Simulation summary

1. SrGa2S2Se2 (Cccm), neutral Ga vacancy, 42-atom cell: r2SCAN+rVV10 calculated largest E_g near the Fermi energy 1.123 eV, calculated E_LUMO − E_HOMO 0.064 eV
2. ordered Sn0.25Ge0.75O2 (C2, #5), Bi_Ge defect (site 2 of 2), 1-in-6 replacement: r2SCAN+D3(BJ)-ATM calculated largest E_g near the Fermi energy 1.735 eV, calculated E_LUMO − E_HOMO 0.818 eV
3. ZrO2 (zirconium dioxide) (P42/nmc, #137), W_Zr defect, 1-in-8 replacement: TPSSh calculated largest E_g near the Fermi energy 2.655 eV, calculated E_LUMO − E_HOMO 1.866 eV, total magnetization of the cell 2 μ_B, largest local spin magnetic moment μ_spin 1.532 μ_B; vs experimental value: undoped ZrO2 (tetragonal, P42/nmc): band gap = 5.8 eV
4. TiS3 (titanium trisulfide) (P21/m, #11), Ir_S defect (site 2 of 3), 1-in-24 replacement: HSE06+D3(BJ) (remark: doubtful) calculated largest E_g near the Fermi energy 0.901 eV; vs experimental value: undoped TiS3 (P21/m): band gap = 1.3 eV
5. MnAs2F12, ultrathin sheet: DFT (PBEsol) calculated largest E_g near the Fermi energy 2.144 eV, calculated E_LUMO − E_HOMO 2.144 eV
6. rhombohedral Ba2BiTaO6, As_Bi defect, 1-in-7 replacement: r2SCAN meta-GGA (remark: doubtful: the cells may differ in a second way, such as a distortion that only some of them made, so their differences needn't come from the stated change) calculated largest E_g near the Fermi energy 3.143 eV, calculated E_LUMO − E_HOMO 3.143 eV; vs experimental value: Ba2BiTaO6 (R-3): band gap = 3.2 eV (film, 40 nm, optical absorption)
7. ordered In0.75Al0.25P (I-42m, #121), Pb_In defect (site 1 of 2), 1-in-12 replacement: HSE06 hybrid DFT calculated largest E_g near the Fermi energy 1.026 eV, calculated E_LUMO − E_HOMO 0.000 eV; vs experimental value: In0.75Al0.25P (alloy, P63mc): band gap = 2.05 eV (nanostructure, 300 K, cathodoluminescence)
8. Ba3NiO4 (R-3c), As substituting for O (next to 1 Ni), 1 in 16: HSE06 hybrid DFT calculated largest E_g near the Fermi energy 1.337 eV, calculated E_LUMO − E_HOMO 1.337 eV, total magnetization of the cell 7 μ_B, largest local spin magnetic moment μ_spin 1.539 μ_B
9. Pb6SnSe7 (C2/m, #12): HSE06 hybrid DFT calculated largest E_g near the Fermi energy 0.591 eV, calculated E_LUMO − E_HOMO 0.591 eV
10. Cd3Zn3SeTe5 (P3m1, #156), neutral V_Te defect (site 4 of 5), 36-atom supercell: HSE06@PBE calculated largest E_g near the Fermi energy 1.015 eV, calculated E_LUMO − E_HOMO 1.015 eV
11. SnGe6S3Te4 (Cm): HSE06 hybrid DFT calculated largest E_g near the Fermi energy 0.443 eV, calculated E_LUMO − E_HOMO 0.443 eV
12. ScAgTl2F6 (I4/m, #87), Hg_Tl defect, 1-in-6 replacement: HSE06 hybrid DFT calculated largest E_g near the Fermi energy 1.901 eV, calculated E_LUMO − E_HOMO 1.279 eV, total magnetization of the cell 1 μ_B, largest local spin magnetic moment μ_spin 0.495 μ_B
13. Hf2TiSiO8 (Cmm2, #35): HSE06 hybrid DFT calculated largest E_g near the Fermi energy 3.687 eV, calculated E_LUMO − E_HOMO 3.687 eV
14. Cu4As4ClF19 (P1, #1): TM (remark: not the ground state; doubtful: the moment doesn't fit the electron count, so bands are partly filled on this k-mesh) calculated largest E_g near the Fermi energy 2.437 eV, calculated E_LUMO − E_HOMO 0.000 eV
15. Cd2SnO4 (cadmium stannate) (Pbam, #55), neutral Sn_i defect, 28-atom supercell: r2SCAN meta-GGA calculated largest E_g near the Fermi energy 0.243 eV, calculated E_LUMO − E_HOMO 0.243 eV
16. CsFeCl4 (cesium tetrachloroferrate(III)) (Pnma, #62), neutral V_Fe defect, 24-atom supercell: HSE06 hybrid DFT (remark: doubtful: the moment doesn't fit the electron count, so bands are partly filled on this k-mesh) calculated largest E_g near the Fermi energy 1.498 eV, calculated E_LUMO − E_HOMO 0.000 eV, total magnetization of the cell 15 μ_B, largest local spin magnetic moment μ_spin 3.890 μ_B